DFT results

Calculations on SiH3(NMe2) adsorbed on amorphous InGaZnO4 with 6.9 OH per nm² (coverage 0.86 per nm², intact) with rev-vdW-DF2//r2SCAN+rVV10 (remark: not checked against measurements; partly dissociated, with a bond stretched by over 18%; one small patch, and a learned potential made the glass; the surface is metastable, as it has a lower form) yield an adsorption energy (negative if bound) of -1.09 eV. Calculations on tetragonal (P42/nmc) HfO2 with Ti on 6.25% of the cation sites (stress-free, one quasi-random Hf30Ti2O64 cell) with r2SCAN (remark: the same calculation in r2SCAN+rVV10 missed its lab check; the tetragonal cell is distorted, and is tetragonal only on average; the cell is held, and may deform if free) yield a mean static permittivity (at fixed strain) of 49.1, a lowest principal static permittivity (at fixed strain) of 18.6, a middle principal static permittivity (at fixed strain) of 59.5 and a highest principal static permittivity (at fixed strain) of 69.3. With r2SCAN+rVV10 on rescaled rev-vdW-DF2 geometries, we obtain for substitutional I at a lattice site 4.6 Å below the stepped Ir(211) surface (remark: the same calculation in rev-vdW-DF2 missed its lab check on pure metals) a substitution energy (I taken from gaseous HI minus ½ H2, Ir returned to solid Ir) of 4.93 eV. Calculations on cobalt disilicide (CoSi$_2$) [Fm-3m] (fluorite-type structure, in shear on (111) along [-1-12], other stresses relaxed) with RPBE (remark: past the first instability in r2SCAN) yield a true shear stress (at 14% shear strain) of 5.20 GPa, a true shear stress (at 17.5% shear strain) of 6.26 GPa, a true shear stress (at 21% shear strain) of 7.84 GPa, a true shear stress (at 24.5% shear strain) of 9.85 GPa, a true shear stress (at 28% shear strain) of 12.1 GPa and a true shear stress (at 31.5% shear strain) of 14.5 GPa. With RPBE//rev-vdW-DF2, we obtain for the NH(a) → H(a) + N(a) dissociation step on the Si/Ti-terminated Ti$_5$Si$_3$(0001) facet (remark: not checked against measurements; its magnetic state may differ from rev-vdW-DF2's; the program warned about an electronic state) a reaction energy (each species adsorbed separately) of -1.08 eV. With PBE0-D3(BJ)//ωB97X-D3(BJ), we obtain for the gas-phase ion-pair formation e⁻ + SnH2(NH2) → SnH2⁺ (as loosely held pieces) + NH2⁻ + e⁻ (remark: not checked against measurements) a thermochemical threshold energy at 0 K of 9.32 eV. Calculations on Zn at the fcc Cu Σ7 (321)[-111] symmetric tilt GB (one solute atom per 0.96 nm²) with RPBE (remark: only its sign in r2SCAN was checked against measurements) yield a Rice-Wang change in the work of separation per solute atom (negative if embrittling) (solute left where the cleavage finds it) of -0.06 eV. Calculations on amorphous indium gallium zinc oxide (In:Ga:Zn = 1:3:6 in atomic ratio) with interstitial fluorine (at a site where it rests at charge -1 as a fluoride ion, with F bonded to In at 2.11 Å, Zn at 2.16 Å, Zn at 2.26 Å, Fermi level at the conduction band minimum, against ½F2) with DD-PBE0 (remark: a learned potential made the glass; not checked against measurements; one site in one model) yield a formation energy (charge -1) of -3.80 eV. Calculations on the point defect Au$_\text{Hf}$ in HZO (HfZrO$_4$) [Pc] (an ordered alloy, in its lowest form at each charge) with DD-r2SCAN (remark: not checked against measurements) yield a transition level above valence band (0/-1) of 1.83 eV, a pressure coefficient of the transition level's height above the valence band (0/-1) of -2 meV/GPa and a pressure coefficient of the transition level's depth below the conduction band (0/-1) of 16 meV/GPa. Calculations on the reaction O-H* + Ru(PhEt)(Et-chd) → O-Ru(PhEt)(Et-chd·H)* (Ru(PhEt)(Et-chd) = (1-ethyl-1,4-cyclohexadiene)(ethylbenzene)ruthenium) at a full inhibitor layer of bis(dimethylamino)dimethylsilane (bound by SiMe2(NMe2)2 + H* → SiC4H12N* + C2H7N; 2.1 per nm²), less one molecule per cell, on a-SiO$_2$ slab with 4.1 surface OH per nm² (1.45 nm² cell) with HSE06-D3(BJ)//r2SCAN+rVV10 (remark: not checked against measurements; one patch of a glass that a learned potential made; the reference layer relaxed to a lower form; the slab has a lower form) yield a reaction energy (from the separated reactants to the adsorbed products) of 0.05 eV. Calculations on the gas-phase dissociative ionization e⁻ + 1,3-C4F6 → CF2CFCFCF⁺ (rearranged) + F + 2 e⁻ (parent molecule: hexafluoro-1,3-butadiene) with r2SCAN-D4//ωB97X-D3(BJ) yield a thermochemical threshold energy at 0 K of 12.51 eV. Calculations on the gas-phase abstraction Al(CH3)2Cl + CH3 → Al(CH3)2 + CH3Cl with CCSD(T)//ωB97X-D3(BJ) yield a reaction enthalpy at 298 K of 168.3 kJ/mol. Calculations on [Hf(C$_4$H$_3$O$_6$)(OH)(H$_2$O)$_3$](aq) (capped octahedral, singlet, ligand bound by 1 alcohol O and 2 carboxyl O, protonated at alcohol O; ligand, in any protonation state: L-tartrate) with B3LYP-D4/C-PCM with no outer waters yield a bond length from Hf to the ligand's alcohol O of 2.045 Å, a shortest bond length from Hf to the ligand's carboxyl O of 2.151 Å, a longest bond length from Hf to the ligand's carboxyl O of 2.218 Å, a bond length from Hf to hydroxide of 2.030 Å, a shortest bond length from Hf to water of 2.257 Å and a longest bond length from Hf to water of 2.286 Å. With r2SCAN + Landauer transport, we obtain for the Al-terminated θ-CuAl2(110) / 3.3 O atoms per nm² / Al2-terminated θ-CuAl2(110) junction (listed from the bottom up, close-packed rows parallel) (remark: this method missed its lab check on sharp joins of pure metals; an idealized interface) a specific resistance of 0.488 fΩ m², a mean electron reflection probability of 30.4 % and a Landauer conductance per area of 0.6230 ×10¹⁵ S/m². With r2SCAN-D4//ωB97X-D3(BJ), we obtain for the gas-phase dissociative ionization e⁻ + AlMe(NMe2) → Al(NMe2) + CH3⁺ + 2 e⁻ (remark: not checked against measurements) a thermochemical threshold energy at 0 K of 11.92 eV. Calculations on the gas-phase reaction AlMeCl2 + HF → AlFCl2 + CH4 with transition-state theory on ωB97M-V//PBE0-D3(BJ) (remark: not checked against measurements; the reactants first form a complex; the barrier from the reactants' complex may be much higher) yield a log10 of the rate per molecule in s⁻¹ under 100 Pa of the co-reactant (200 °C) of 4.4, a log10 of the rate per molecule in s⁻¹ under 100 Pa of the co-reactant (300 °C) of 4.2 and a log10 of the rate per molecule in s⁻¹ under 100 Pa of the co-reactant (400 °C) of 4.0. Calculations on Mn_W–H_ad complex in free-standing monolayer 2H-WSe$_2$ with HSE06 (remark: the same atoms are lower as another defect; a hybrid suits the metal reservoir poorly; not checked against measurements) yield a formation energy when neutral (from α-Mn, H2 gas and bcc W) of 2.39 eV. With transition-state theory on r2SCAN+rVV10, we obtain for tetrakis(dimethylamido)molybdenum adsorbed on a full inhibitor layer of aniline (bound by aniline + OH* → C6H6N* + H2O; 4.5 per nm²) on a-Al$_2$O$_3$ slab with 7.2 surface OH per nm² (1.11 nm² cell) (remark: not checked against measurements; one patch of a glass that a learned potential made; the slab has a lower form; with estimated vibrations) a log10 of the rate constant of molecular desorption in s⁻¹ (150 °C) of 12.0. With HSE06 ΔSCF, we obtain for the mean line of the regular As atoms inside the In0.5Ga0.5As in a stack of pseudomorphic In0.5Al0.5As on In0.5Ga0.5As(001) (remark: one small model of the interface; the alloy is an ordered stand-in) a difference of the As 3d binding energy from that of gaseous AsH3 (the solid's counted from the valence band maximum of In0.5Ga0.5As, and the gas's from the vacuum level) of -8.49 eV. With r2SCAN, we obtain for an O atom (bonded to 2 Ga and 1 Zn; 2.92 Å from the defect) at interstitial H (charge -1; as H on metal; nearest metals Zn at 1.7 Å, Zn at 1.8 Å, Zn at 1.9 Å, Ga at 3.1 Å and Ga at 3.5 Å) in a-GaZnO (Ga:Zn = 2:1) (remark: such values missed their lab check; a learned potential made the glass; usually not the lowest form at this charge; includes a lasting rearrangement of the glass) a quadrupole coupling C_Q of ¹⁷O of 4.71 MHz and a field-gradient asymmetry η of 0.82. Experiment gives VCl3 (R-3) a volume of 22.62 Å³/atom (diffraction). With rev-vdW-DF2, we obtain for vanadium(III) chloride (VCl$_3$) [R-3] (remark: has imaginary modes; open d shells are described poorly without a U) a volume of 22 Å³ per atom. Calculations on a free-standing (01-11) film of 6 cation layers cut from hexagonal (P-3m1) La2O3 (indexed on a 3.9 × 3.9 × 6.1 Å cell, 2×1 cell, with 5 H2O taken up on each face per 55 Å² cell) with r2SCAN on r2SCAN+rVV10 geometries (remark: not checked against measurements) yield an energy relative to the bulk hexagonal (P-3m1) phase and free H2O at 0 K of -225.7 meV per cation. Calculations on B(PH$_3$)⁻ formation by electron attachment to gas-phase BCl(PH$_3$) with loss of a neutral chlorine atom with PBE0-D3(BJ)//ωB97X-D3(BJ) (remark: not checked against measurements; a ground state's spin is unsure; the neutral has a lower form) yield a thermochemical threshold energy at 0 K of 3.78 eV. Calculations on interstitial O in amorphous In-Ga oxide (In:Ga = 1:5) (at a site where it rests at charge 0 as a peroxide ion, with O bonded to Ga at 1.97 Å, Ga at 2.01 Å, and O bonded to Ga at 1.95 Å, In at 2.23 Å) with HSE06 (remark: a learned potential made the glass; not checked against measurements, and a related check on crystals missed; the RPA puts such levels lower in energy; one site in one model) yield a transition level below conduction band (0/-2) of 1.07 eV. Calculations on a bilayer of GaSe-type Ga2SSe (Se-Ga-Ga-S from the bottom) on H-MoTe2 in AbA BccB stacking (sites lettered from the bottom, anions in capitals, strained to a common lattice) with r2SCAN+rVV10 (remark: not checked against measurements) yield an interlayer spacing between the facing atomic planes of 3.444 Å, an electrostatic potential step (vacuum above minus below) of -189.0 mV, an interlayer shear mode of rigid layers of 14.3 cm-1, an interlayer breathing mode of rigid layers of 25.1 cm-1 and an electron transfer from the lower layer to the upper of -0.16 ×10¹² cm⁻². With LDA, we obtain for wurtzite GaN with B on 16.7% of the cation sites (stress-free, one quasi-random Ga40B8N48 cell, single domain) (remark: not checked against measurements) an elastic constant C11 of 409 GPa, an elastic constant C12 of 147 GPa, an elastic constant C13 of 118 GPa, an elastic constant C33 of 307 GPa and an elastic constant C44 of 111 GPa. Calculations on the initial uptake of tricarbonyl(trimethylenemethane)ruthenium after the inhibitor bis(dimethylamino)dimethylsilane (100 Pa; a full layer wherever it stays) on bare Mo(110) versus methylated amorphous SiO2 (a model of SiOCH), with 2.8 Si-CH3 and 1.4 OH per nm² (precursor at 10 Pa) with transition-state theory on rev-vdW-DF2//r2SCAN+rVV10 (no better than guessing on published processes) (remark: this method missed its lab check on sticking probabilities; first steps on ideal surfaces, not a film's selectivity; one patch of a glass that a learned potential made; the slab may have a lower form; this approach missed its lab check on selectivity; uptake on Mo(110) may be too high; uptake on SiOCH may be too high) yield a log10 of the uptake rate on Mo(110) over that on SiOCH (250 °C) of 17.2 and a log10 of the uptake rate on Mo(110) over that on SiOCH (350 °C) of 14.1. With LAK + Boltzmann transport with a constant relaxation time, we obtain for LuNi [Pnma] (r2SCAN structure, axes b < c < a) (remark: the same calculation in r2SCAN missed its lab check on Hall coefficients for a constant mean free path; a component's sign depends on the scattering that is assumed; so anisotropic that a polycrystal's value can lie far from the mean) an ordinary weak-field Hall coefficient at 295 K (negative if electron-like) (field along a) of 1.52 ×10⁻¹⁰ m³/C, an ordinary weak-field Hall coefficient at 295 K (negative if electron-like) (field along b) of -0.592 ×10⁻¹⁰ m³/C, an ordinary weak-field Hall coefficient at 295 K (negative if electron-like) (field along c) of 1.91 ×10⁻¹⁰ m³/C and an ordinary weak-field Hall coefficient at 295 K (negative if electron-like) (averaged over directions) of 0.946 ×10⁻¹⁰ m³/C. Calculations on the reaction O-[C4H12NSi]* + Hf(NMe2)4 → O-Hf(NMe2)3* + [C4H12NSi]NMe2* (Hf(NMe2)4 = tetrakis(dimethylamido)hafnium) at a full inhibitor layer of bis(dimethylamino)dimethylsilane (bound by SiMe2(NMe2)2 + H* → SiC4H12N* + C2H7N; 2.3 per nm²), less one molecule per cell, on hydroxylated monoclinic ZrO2(-111), with 4.5 bridging OH per nm² (1.33 nm² cell) with rev-vdW-DF2//r2SCAN+rVV10 (remark: not checked against measurements) yield a reaction energy (from the separated reactants to the adsorbed products) of 0.64 eV. With r2SCAN, we obtain for shear displacement of 1/3[-12-10] across the (10-10) slip plane in hafnium (Hf) [P6$_3$/mmc] (under 3% tensile strain along the plane's normal, counting the work against that constant stress) (remark: not checked against measurements) a unstable stacking fault energy (relaxed only along the normal) of 297 mJ/m², a fraction of the slip at the energy's maximum (relaxed only along the normal) of 0.36 and a greatest restoring stress (relaxed only along the normal) of 3.89 GPa. Calculations on polar orthorhombic (Pca21) HfO2 with uncompensated vacancies on 6.25% of the O sites (stress-free, Hf32O60 cell, single domain, axis 1 the long one and 3 along the polarization as counted from fluorite) with r2SCAN+rVV10 yield a clamped-ion piezoelectric constant e33 of 0.62 C/m², an internal-strain part of the piezoelectric constant e33 of -2.62 C/m² and a clamped-ion elastic constant C33 of 421 GPa. Calculations on the gas-phase ion-pair formation e⁻ + Y(EtCp) → Y⁺ + EtCp⁻ + e⁻ with ωB97M-V//ωB97X-D3(BJ) (remark: not checked against measurements; a ground state's spin is unsure; spin-contaminated) yield a thermochemical threshold energy at 0 K of 8.50 eV.